Computed values

Within PBE+D3(BJ), W2Se3Te (space group Pmc21) (remark: doubtful) is found to have a conduction-band effective mass of 0.45 m₀. Within revTPSS, ScIn2GaN4 (space group Cm) (at 7.5 GPa) is found to have a conduction-band effective mass of 0.13 m₀. monoclinic Na₂CoSnO₄ (space group C2/m, #12) was studied in r²SCAN (remark: doubtful), where its conduction-band effective mass equals 0.54 m₀. monoclinic NaCu₇O₄ (space group C2/m, #12) was studied in PBE, where its conduction-band effective mass equals 1.47 m₀. Ge3Si3N8 (space group Pm) (+3% uniaxial strain along [100]) was studied in PBE, where its conduction-band effective mass equals 0.37 m₀. Within LDA, monoclinic scandium orthotantalate (space group P2₁, #4) is found to have a conduction-band effective mass of 1.93 m₀. Within revTPSS, rutile TiO2 (space group P42/mnm) (remark: doubtful) is found to have a conduction-band effective mass of 0.87 m₀. Measurements on TiO2 (anatase, I41/amd) find an electron mass of 1 m_e (smallest effective mass, slightly oxygen-deficient). orthorhombic Na₆Cl₅Br (space group Cmmm, #65) (under biaxial strain of -1.5% in the (010) plane) was studied in PBE, where its conduction-band effective mass equals 0.38 m₀. wurtzite gallium mononitride (space group P6₃mc, #186) (under biaxial strain of +2% in the (0001) plane) was studied in AM05, where its conduction-band effective mass equals 0.15 m₀. In experiments on unstrained GaN (wurtzite, P63mc), the electron mass is 0.23 m_e (infrared spectroscopy). tetragonal Sr₂ZrSnO₆ (space group P4/mmm, #123) was studied in r²SCAN (remark: doubtful), where its conduction-band effective mass equals 0.38 m₀. orthorhombic InAlAsP (space group Pmm2, #25) (constrained to the InGaAsP lattice) was studied in PBE, where its conduction-band effective mass equals 0.08 m₀. rhombohedral NaYbS₂ (space group R3̄m, #166) (constrained to the NaYbSe₂ lattice) was studied in mBJ+SOC, where its conduction-band effective mass equals 0.72 m₀. proustite silver orthothioarsenite was studied in PBE (remark: doubtful), where its conduction-band effective mass equals 0.49 m₀. trigonal HgZn₅Se₂Te₄ (space group P3m1, #156) was studied in PBE, where its conduction-band effective mass equals 0.06 m₀. tetragonal Hf₂ZrTiS₈ (space group I4̄, #82) was studied in PBE+U (remark: doubtful), where its conduction-band effective mass equals 0.49 m₀. SiGe5N8 (space group Pm) (+1.5% biaxial strain in the (010) plane) was studied in PBEsol, where its conduction-band effective mass equals 0.27 m₀.